DFT results

CuAl2 (P4/mmm); DFT-r2SCAN; cell volume per atom: 16 Å3/atom [experiment: CuAl2 (I4/mcm): volume 14.96 Å³/atom (diffraction)]
tetragonal NiAgCu2 (No. 139); DFT-PBEsol; cell volume per atom: 12 Å3/atom
rhombohedral MgGeO2 (No. 166); DFT-PBEsol; cell volume per atom: 11 Å3/atom
zincblende cadmium telluride, (001) biaxial strain, ε = +1.5%; PET-OMat-S+D3(BJ) (machine-learned potential); cell volume per atom: 35 Å3/atom [experiment: unstrained CdTe (F-43m): volume 34.01 Å³/atom (diffraction)]
hexagonal KZnP (No. 194); PBEsol+D3; cell volume per atom: 23 Å3/atom [experiment: volume 24.48 Å³/atom (diffraction)]
cubic cesium silver bismuth bromide (Cs2AgBiBr6) (No. 225), pressure: 6 GPa; vdW-DF2; cell volume per atom: 33 Å3/atom
cubic sodium auride (NaAu) (No. 227); DFT (LDA); cell volume per atom: 19 Å3/atom
bcc tungsten, (111) biaxial strain, ε = +2%; DFT-r2SCAN; cell volume per atom: 16 Å3/atom [experiment: unstrained W (Im-3m): volume 15.85 Å³/atom (298 K, diffraction)]
CuAu-ordered GaInSb2; DFT-PBE; cell volume per atom: 33 Å3/atom
rhombohedral TaWMoC2 (No. 160); DFT-r2SCAN; cell volume per atom: 12 Å3/atom
hexagonal lithium iodide; PBE+SOC; cell volume per atom: 35 Å3/atom [experiment: LiI (Fm-3m): volume 27.00 Å³/atom (diffraction)]
WC-type molybdenum phosphide, (10-10) biaxial strain, ε = +3%; PET-OMat-S (machine-learned potential); cell volume per atom: 15 Å3/atom [experiment: unstrained MoP (P-6m2): volume 14.35 Å³/atom (diffraction)]
face-centered cubic barium; DFT-PBEsol; cell volume per atom: 58 Å3/atom [experiment: Ba (Im-3m): volume 62.50 Å³/atom (5 K, diffraction)]
fluorite-type lutetium dihydride; DFT-PBEsol; cell volume per atom: 10 Å3/atom [experiment: volume 10.62 Å³/atom (diffraction)]
cubic TiPtSi (No. 216); DFT-PBEsol; cell volume per atom: 17 Å3/atom
tetragonal HfTaTi2N4 (No. 119); PET-MAD-S 1.6 (machine-learned potential); cell volume per atom: 10 Å3/atom
rhombohedral GaSc3N4 (No. 166); PET-MAD-S 1.6 (machine-learned potential); cell volume per atom: 11 Å3/atom
Zr2RuN (P63/mmc); DFT-r2SCAN; cell volume per atom: 15 Å3/atom
cubic LiGa2Ge (No. 225); DFT-PBE; cell volume per atom: 19 Å3/atom
cubic ScCuSn (No. 216); DFT-r2SCAN; cell volume per atom: 20 Å3/atom
B2 RuGa (No. 221); DFT-r2SCAN; cell volume per atom: 14 Å3/atom [experiment: volume 13.64 Å³/atom (diffraction)]
cubic Cu4I3Cl (No. 215); PET-OMAD-S (machine-learned potential); cell volume per atom: 24 Å3/atom
cubic niobium carbide; DFT-PBEsol; cell volume per atom: 11 Å3/atom [experiment: volume 11.16 Å³/atom (diffraction)]
cubic Laves phase ZrV2; DFT-PBEsol; cell volume per atom: 16 Å3/atom [experiment: volume 17.15 Å³/atom (diffraction)]
rhombohedral MgZnO2 (No. 166); r2SCAN+D3(BJ); cell volume per atom: 9 Å3/atom
gamma-VH2 (Fm-3m), -1.5% biaxial strain in the (001) plane; DFT-PBE; cell volume per atom: 6 Å3/atom [experiment: unstrained VH2 (Fm-3m): volume 6.49 Å³/atom (diffraction)]
hexagonal ZrMoN2 (No. 187); MACE-MPA-0 (machine-learned potential) (remark: doubtful: it relaxed to a cell whose proportions differ from the given one's by over 8%); cell volume per atom: 11 Å3/atom
PbSn2 (Fm-3m); PET-OMAD-S (machine-learned potential); cell volume per atom: 33 Å3/atom
alpha-magnesium antimonide, (0001) biaxial strain, ε = -3%; DFT-PBEsol; cell volume per atom: 25 Å3/atom [experiment: unstrained Mg3Sb2 (P-3m1): volume 26.18 Å³/atom (diffraction)]
GaAlP2 (P-4m2); PET-MAD-S 1.6 (machine-learned potential); cell volume per atom: 20 Å3/atom
PbGe (F-43m); DFT-PBE; cell volume per atom: 33 Å3/atom
L12 ZrIr3; vdW-DF2; cell volume per atom: 17 Å3/atom [experiment: volume 15.33 Å³/atom (diffraction)]